Computed values

[DSH] Ag3FrS2 (P-3m1), Se incorporated on the S sublattice, 1/12 substitution: computed widest gap near the Fermi level = 3.934 eV, computed gap between filled and empty levels = 3.934 eV
[r²SCAN] MnCo3 (I4/mmm), (100) surface, 6.9 Å film: density of states within about 0.2 eV of the Fermi level = 0.744 states/eV per atom, spin polarisation near the Fermi level = -47.32 %, largest spin moment on one atom = 3.892 μB
[HSE06] (101)-oriented ZrCu2F8 surface (I422), thickness t = 9.4 Å: ionization potential = 10.6 eV
[OFR2] AlTi3 (Pm-3n), Cd incorporated on the Al sublattice, 1/8 substitution (remark: doubtful: it includes the strain energy of another functional's geometry): substitution energy = 0.8 eV
[HSE06] BaRuPtO6 (P312), neutral O interstitial, 27-atom cell, from the pure elements (remark: doubtful: it includes the strain energy of another functional's geometry): formation energy = 0.5 eV
[evGW0@r2SCAN] MnMg2IBr5 (Cm): computed band gap = 5.6 eV
[r²SCAN] (110)-oriented RuTi3 surface (Fm-3m), thickness t = 11.0 Å: magnetic moment = 0.7 μB/atom
[PBEsol] Nb11W (Immm), (001) surface, 14.7 Å film: work function = 3.7 eV
[PBEsol0] rhombohedral AlLaO3: computed widest gap near the Fermi level = 5.985 eV, computed gap between filled and empty levels = 5.985 eV [experimental value: band gap 5.6 eV (single crystal, optical measurement)]
[MACE-MPA-0 (machine-learned potential)] RhIrLaAs2 (P4/nmm): elastic constant C44 = 45.76 GPa, Poisson's ratio (Hill average) = 0.354, longitudinal speed of sound in a polycrystal = 4.278 km/s, transverse speed of sound in a polycrystal = 2.033 km/s, elastic Debye temperature = 254.8 K
[HSE06] PaCs2F7 (C2/c): computed widest gap near the Fermi level = 6.352 eV, computed gap between filled and empty levels = 6.352 eV
[r²SCAN] TiTaMo2 (Cmcm), (001) surface, 4.5 Å film: work function = 4.6 eV
[LDA] (11-20)-oriented Ti2GeN surface (R-3m), thickness t = 9.0 Å (remark: doubtful: it includes the strain energy of another functional's geometry): surface energy = 2.2 J/m2
[r²SCAN] SnPb4Se4Te (R-3m): lattice constant a = 4.398 Å, lattice constant c = 53.85 Å, density = 7.683 g/cm³, mean distance to the nearest neighbour = 3.090 Å, shortest distance between two atoms = 3.041 Å
[PET-OMat-S+D3(BJ) (machine-learned potential)] SrGd2O4 (Fd-3m), Pb substituting for Sr, 1 in 4: substitution energy = 3.8 eV
[PBE0@PBE] Ge2SSe (Pmc21), sheet, 1 layer: computed smallest direct gap = 2.405 eV [experimental value: bulk Ge2SSe (alloy, Pnma): smallest direct gap 1.38 eV (polarised absorption and photoreflectance)]
[HSE06] (100)-oriented Al2GaCu5 surface (I4/mmm), thickness t = 6.3 Å (remark: doubtful: it includes the strain energy of another functional's geometry): surface energy = 1.1 J/m2
[r²SCAN] Sn2NiCa2 (C2/m), neutral Ni-on-Sn antisite defect (9-fold site), 30 atoms per supercell: density of states within about 0.4 eV of the Fermi level = 0.535 states/eV per atom
[MACE-MPA-0 (machine-learned potential)] NiBaO3 (P6_3mc): volume = 14 Å³/atom [experimental value: volume 13.20 Å³/atom (diffraction)]
[r²SCAN] Y3Sb2Se (P-3m1), (11-20) surface, 6.4 Å film: work function = 3.5 eV
[HLE16] ZrTeS4, atomically thin sheet: ionization potential = 7.7 eV
[r²SCAN] 2H-NbS2 (P63/mmc), As substituting for S, 1 in 16 (remark: doubtful: the cells may differ in a second way, such as a distortion that only some of them made, so their differences needn't come from the stated change): density of states within about 0.4 eV of the Fermi level = 0.577 states/eV per atom
[HSE06] low quartz (SiO2), vanadium incorporated on the Si sublattice, 1/9 substitution: computed widest gap near the Fermi level = 2.962 eV, computed gap between filled and empty levels = 2.962 eV, net spin moment of the cell = 1 μB, largest spin moment on one atom = 0.787 μB [experimental value: undoped SiO2 (quartz, P3121): band gap 9.0 eV (approximate)]
[r2SCAN+SOC] AuCu2AlS4 (I-42m), Cd substituting for Al, 1 in 4: density of states within about 0.4 eV of the Fermi level = 0.612 states/eV per atom